First-principles data

formula	space group	case	theory	remark	result	lab value
TiPTe	Immm	-	PET-OMat-S (machine-learned potential)	-	formation energy -0.70 eV atom⁻¹	-
SrMg$_5$N$_2$Sb$_2$	I4/mmm	-	GGA-PBEsol	doubtful: the gap is so narrow that the bands may be inverted	harmonic mean of the directional hole effective masses 0.090 m_0	-
YZn2Si	Amm2	-	GGA-PBEsol	-	volume 17.4 A^3/atom	-
HfCuSn	F-43m	-	r²SCAN	-	formation energy -0.21 eV atom⁻¹	-
Al$_5$N$_2$As$_3$	I$\bar{4}$m2	with the lattice vectors of Ga$_5$N$_2$As$_3$	r²SCAN	-	calculated lowest direct bandgap 1.542 eV	-
BaAgBSe$_3$	C2/m	at a pressure of 6 GPa	HSE	-	unit-cell edge length a 11.30 Å; cell parameter along the b axis 6.709 Å; unit-cell parameter c 8.051 Å; density 6.002 g cm⁻³; average nearest-neighbor distance 2.241 Å; average nearest-neighbor distance at the 5-coordinate Ag site 2.801 Å	-
SnGeSeTe	P2$_1$/m	uniaxially strained by +1% along [010]	optB88-vdW	-	volume 29.1 A^3/atom	-
TiCr$_3$N$_4$	Pm$\bar{3}$m	-	WC	not the ground state	net magnetization 0.95 μ_B/atom	-
chromium monoxide	P4$_2$/mmc	-	r²SCAN	not the ground state	lowest Γ-point phonon frequency excluding acoustic modes (imaginary reported as negative) 211.7 cm⁻¹	-
IrOI$_2$	Immm	-	HSE06+D3(BJ)	-	volume 23.1 A^3/atom	-
MnPdCuGe$_2$	I$\bar{4}$m2	-	HSE	-	DOS within ~0.2 eV of E$_F$ 0.274 states/eV per atom; spin polarisation near the Fermi level 8.65 %; elastic stiffness constant C$_{11}$ 76.19 GPa; elastic stiffness constant C$_{12}$ 114.6 GPa; elastic stiffness constant C$_{13}$ 96.12 GPa; elastic stiffness constant C$_{33}$ 181.4 GPa	-
RbCsZn$_2$AsP	C2/m	-	PET-MAD-S 1.6 (machine-learned potential)	-	shear sound speed (polycrystalline) 2.397 km/s; θ$_D$ from elastic constants 259.2 K	-
FeGa	Cmcm	-	HSE	not the ground state	formation energy 0.01 eV atom⁻¹	-
Mg2Hg4Se5Te	P3m1	-	PET-OMAD-S (machine-learned potential)	-	volume 28.9 A^3/atom	-
Cu$_2$CdSnS$_2$Se$_2$	C2	+0.75% (001) biaxial strain	DFT-LDA	-	volume 21.8 A^3/atom	-
SrGaP	P4/nmm	-	DFT-LDA	-	DOS within ~0.2 eV of E$_F$ 0.234 states/eV per atom	-
K$_2$PtS$_2$	Immm	-	MACE-MPA-0+D3(BJ) (machine-learned potential)	-	volume 23.4 A^3/atom	volume = 23.82 Å³/atom (diffraction)
bismuth oxyselenide	I4/mmm	+1.5% uniaxial deformation along [001], cell otherwise fixed	DD-RSH-CAM	-	calculated lowest direct bandgap 2.147 eV	-
4H-SiC	P63mc	+1.5% biaxial strain in the (10-10) plane	AM05	-	calculated E$_g$ 1.89 eV	unstrained SiC (4H, P63mc): band gap = 3.27 eV
BaSr$_2$Cd	I4/mmm	with the lattice vectors of BaSr$_2$Zn	r²SCAN	-	average nearest-neighbor distance 3.646 Å; average nearest-neighbor distance at the 8-coordinate Cd site 3.511 Å	-
ScAsO$_3$	R3m	-	DFT-LDA	-	direction-averaged optical dielectric constant 4.185; long-wavelength refractive index n$_∞$ averaged over polarisation directions 2.046; Δn (n$_e$ − n$_o$) -0.142	-
calcium tungsten oxide	P2/c	-0.8% (100) biaxial strain	HSE	-	calculated lowest direct bandgap 5.169 eV	-
Ca$_6$PtAg	Amm2	-	HSE12+SOC	-	DOS within ~0.2 eV of E$_F$ 0.550 states/eV per atom	-
HfMo$_3$N$_4$	I4/mmm	-	HSE	-	formation energy -0.43 eV atom⁻¹	-
Ag2Ga2Te3S	C2	-	r²SCAN	-	formation energy -0.40 eV atom⁻¹	-
PtRh$_3$	P4/mmm	with the lattice vectors of PtAu$_3$	PBEsol+SOC	-	DOS within ~0.2 eV of E$_F$ 1.940 states/eV per atom; Fermi velocity averaged over the Fermi surface 2.786 10⁵ m/s	-
Nb$_2$CuGe	P4/mmm	-	HSEsol	-	elastic stiffness constant C$_{13}$ 158.7 GPa; elastic stiffness constant C$_{33}$ 248.7 GPa; elastic stiffness constant C$_{44}$ 123.8 GPa; Poisson's ratio (Hill) 0.343	-
Cu$_2$ZnGeSeSTe$_2$	Cm	-	r²SCAN	-	density 5.572 g cm⁻³; average nearest-neighbor distance 2.388 Å; unit-cell edge length a 8.049 Å; cell parameter along the b axis 8.187 Å; unit-cell parameter c 6.972 Å; angle between the a and c axes of the conventional cell 125.0 degrees	-
W$_3$ZrTi$_2$N$_6$	P4/mmm	-	GGA-PBEsol	-	calculated E$_g$ 0.00 eV	-
RbCdIrCl$_6$	P312	-	GGA-PBEsol	doubtful	effective mass of electrons 4.69 m_0	-
Pt$_2$CoIn	P4/mmm	-	PET-OMat-S (machine-learned potential)	-	lowest Γ-point phonon frequency excluding acoustic modes (imaginary reported as negative) 80.06 cm⁻¹	-
B$_2$NAs	I$\bar{4}$2d	-	GGA-PBEsol	-	formation energy -0.19 eV atom⁻¹	-